lanthanum nickel gallium arsenide La2Ni2GaAs [Imm2] | WC | calculated Eg: 0.00 eV
pyrite-type TiO2 | PET-MAD-S 1.6+D3(BJ) (machine-learned potential) | B0: 268 GPa [measured: TiO2 (tetragonal): bulk modulus 210 GPa (single crystal, adiabatic, ultrasonic)]
aluminum gallium arsenide Al3Ga4As7 [R3m] | SCAN | me*: 0.06 m_0
Mo4S4SeTe3 [Cm], -0.8% biaxial strain in the (100) plane | PBE+D3(BJ) | distance from Te to its farthest first-shell neighbor: 2.712 Å | relative change in the (100) interplanar spacing: 0.337 %
GeSi2O6 [C222], at 12 GPa | DFT-HSE06 | calculated Eg: 6.44 eV
lithium niobium oxide Li4NbO4 [I4/m], +0.5% uniaxial strain along [100] | DFT-PBE | calculated Eg: 0.00 eV
Sc2O3 [R-3], at 4 GPa | r2SCANh | calculated Eg: 5.66 eV [measured: Sc2O3 (Ia-3) at ambient pressure: band gap 6.3 eV]
indium gallium aluminum antimonide In2Ga2AlSb5 [R3m], +0.75% biaxial strain in the (0001) plane | DFT-PBE | lowest zone-center optical phonon frequency (negative if imaginary): 27.23 1/cm
strontium aluminum titanium oxide SrAl2TiO6 [P4/mmm] | MACE-MPA-0 (machine-learned potential) | isotropic shear modulus μ (Hill approximation): 104.4 GPa | E_Hill: 263.4 GPa | elastic stiffness coefficient c11: 326.1 GPa | elastic stiffness coefficient c12: 132.8 GPa | elastic stiffness coefficient c13: 96.65 GPa | elastic stiffness coefficient c33: 351.9 GPa
Hf5C5O2 [C2/m] | AM05 | DOS within ~0.4 eV of EF: 0.146 states/eV per atom
WMoTe4 [Pmmn], -1.5% uniaxial strain along [001] | DFT (LDA) (remark: doubtful) | directionally averaged hole effective mass (harmonic mean): 1.347 m_0
potassium silver indium hydride K4AgInH8 [Cmmm] | PET-OMAD-S (machine-learned potential) | lowest zone-center optical phonon frequency (negative if imaginary): -608.0 1/cm
silver nickel vanadium fluoride Ag2NiVF7 [Imma] | PBE+U | heat of formation: -2.27 eV/atom
lanthanum iridium germanide LaIr3Ge2 [P6/mmm], -1.5% uniaxial strain along [1-100] | AM05 | mean atomic volume: 17.3 Å3/atom
SnSi4 [Cm] | HSE06@PBE | calculated Eg: 0.80 eV
hafnium tungsten cobalt silicide HfWCo2Si2 [Pmc21] | DFT-PBE | DOS within ~0.4 eV of EF: 0.525 states/eV per atom
Ca2Ti2MnO8 [C2/m], +2% biaxial strain in the (001) plane | optB86b-vdW | net spin moment: 0.23 Bohr magnetons per atom
strontium hafnium ruthenium oxide Sr2HfRuO6 [C2/m], +4.5% biaxial strain in the (001) plane | DFT-PBEsol | mean atomic volume: 13.3 Å3/atom
intermetallic W2Mo3 [C2/m], +0.75% uniaxial strain along [100] | DFT-r2SCAN | cell length a: 9.975 Å | b: 3.155 Å | length of lattice vector c: 7.083 Å | D_calc: 13.73 g/cm^3 | ⟨dNN⟩: 2.733 Å | d_min(W–first shell): 2.735 Å
Mg3Pb5S7Se [R3m], +0.8% biaxial strain in the (0001) plane | PBE0 | calculated minimum direct band gap: 1.750 eV
osbornite (TiN) | PBEsol+SOC | DOS within ~0.2 eV of EF: 0.405 states/eV per atom | ⟨vF⟩: 7.298 10⁵ m/s
SiGe [P3m1], at 1 GPa | GFN1-xTB (tight binding) | lowest zone-center optical phonon frequency (negative if imaginary): 54.55 1/cm
α-cristobalite GeO2 [P41212], +1.2% biaxial strain in the (001) plane | PET-OMat-S (machine-learned potential) | mean atomic volume: 16.0 Å3/atom [measured: unstrained GeO2 (P42/mnm): volume 9.22 Å³/atom (diffraction)]
tantalum vanadium nitride TaVN2 [Amm2] | rSCAN (remark: doubtful: it includes the strain energy of another functional's geometry) | heat of formation: -1.32 eV/atom
copper gold oxide CuAuO2 [P-3m1] | DFT-PBEsol (remark: doubtful) | length of lattice vector c: 6.075 Å
iridium silicide Ir2Si [P63/mmc] | DFT-PBEsol | heat of formation: -0.35 eV/atom
Ge2Ga2Te5 [P-3m1], +2.4% biaxial strain in the (0001) plane | r2SCAN+rVV10 (remark: doubtful) | strain-induced change in total energy: 8.672 meV/atom
hafnium niobium chromium nitride Hf3Nb3CrN7 [Cm] | SCAN | mean atomic volume: 11.0 Å3/atom
antiperovskite Ca3SnO, +1.2% shear strain between [001] and [110] | DFT (LDA) | strain-induced change in total energy: 0.540 meV/atom | τ: 0.694 GPa
tungsten aluminum carbide W3AlC2 [P63/mmc], +2.25% biaxial strain in the (0001) plane | DFT (LDA) | DOS within ~0.4 eV of EF: 0.603 states/eV per atom | mean in-plane stress (negative in compression): 9.645 GPa
Zr2CN [R-3m], +1.5% biaxial strain in the (0001) plane, other dimensions held | DFT-PBEsol | DOS within ~0.2 eV of EF: 0.259 states/eV per atom | ⟨vF⟩: 7.994 10⁵ m/s | strain-induced change in total energy: 9.986 meV/atom | mean in-plane stress (negative in compression): 8.588 GPa
CsCl-type LaHg | CHGNet 0.3.0 (machine-learned potential) (remark: without LO-TO splitting) | highest Γ-point phonon frequency: 65 1/cm